Simulation summary

crystal; symmetry; system; method; remark; result; experiment
β′-MoO3; P21/c; +2.25% shear strain between [010] and [001]; PBE0+SOC; -; theoretical min. direct gap 3.583 eV; MoO3 (orthorhombic alpha-MoO3, Pnma): smallest direct gap = 3.2 eV (nanostructure, diffuse reflectance spectroscopy)
AlB2-type MnB2; -; -; r2SCAN+rVV10; -; average volume per atom 7.8 A^3/atom; volume = 7.92 Å³/atom (diffraction)
HfTiSe2Te2; Pm; +1% biaxial strain in the (100) plane; r2SCAN+D3(BJ); -; lowest optical phonon frequency at Γ (imaginary shown as negative) 74.42 cm^-1; -
LaPt4Al3; R-3m, rhombohedral; +1.5% biaxial strain parallel to (11-20); r²SCAN; without LO-TO splitting; maximum zone-center phonon frequency (no LO-TO splitting) 333 cm^-1; -
Ni5Sn; Cmmm; -; AM05; -; "DOS within ~0.4 eV of E_F 1.372 states/eV per atom; spin polarization ratio near the Fermi energy -18.26 %; maximum local spin moment 0.197 Bohr magnetons"; -
MnSn2; I4/mcm, tetragonal; -; HSE; -; theoretical VBM–CBM gap 0.00 eV; -
TaNb2S6H3; Cm; on the lattice of TaNb2Se6H3; HSE06+D3(BJ); -; theoretical VBM–CBM gap 2.36 eV; -
NbCuNi6; Cmmm, orthorhombic; -3% biaxial strain parallel to (001); r²SCAN; without LO-TO splitting; maximum zone-center phonon frequency (no LO-TO splitting) 307 cm^-1; -
Ga3N2As; I-4m2, tetragonal; -; GGA-PBEsol; -; "DOS within ~0.2 eV of E_F 0.104 states/eV per atom; directionally averaged bare plasma frequency 1.839 eV; ω_p (basal plane) 2.035 eV; c-axis Drude plasma frequency 1.365 eV; bulk resistivity × MFP, directional mean 63.32 10⁻¹⁶ Ω m²; in-plane ρ_0 × λ (⊥ c) 47.99 10⁻¹⁶ Ω m²"; -
Ba2CdSb2; Cmc21, orthorhombic; -; HSE; -; theoretical VBM–CBM gap 1.05 eV; -
VW2N3; P-62c; -; r²SCAN; -; "calculated density 13.14 g/cm³; average nearest-neighbor distance 2.148 Å; cell length a 4.901 Å; c 5.596 Å; average distance between W and its 6 nearest neighbours 2.153 Å; average distance between V and its 6 nearest neighbours 2.146 Å"; -
PbBrI; R-3m, rhombohedral; +2% biaxial strain parallel to (0001); PET-OMAD-S+D3(BJ) (machine-learned potential); -; average volume per atom 35.6 A^3/atom; -
ordered Na0.5Li0.5AuPbTe2; P2, monoclinic; uniaxial [100] strain of -3%; HSE; -; theoretical VBM–CBM gap 1.22 eV; -
CuV2Te4; C2/m; -; HSE; -; ΔH_f -0.55 eV per atom; -
InGa2PBi2; P3m1; -; PET-MAD-S 1.6 (machine-learned potential); -; "polycrystalline shear modulus in the Voigt-Reuss-Hill approximation 21.52 GPa; Young's modulus (Voigt–Reuss–Hill average) 55.57 GPa; elastic stiffness constant C11 69.16 GPa; elastic stiffness constant C12 28.15 GPa; elastic stiffness constant C13 29.12 GPa; elastic stiffness constant C33 91.19 GPa"; -
AuAgSn4; P4/mmm; -; HSE; -; theoretical VBM–CBM gap 0.00 eV; -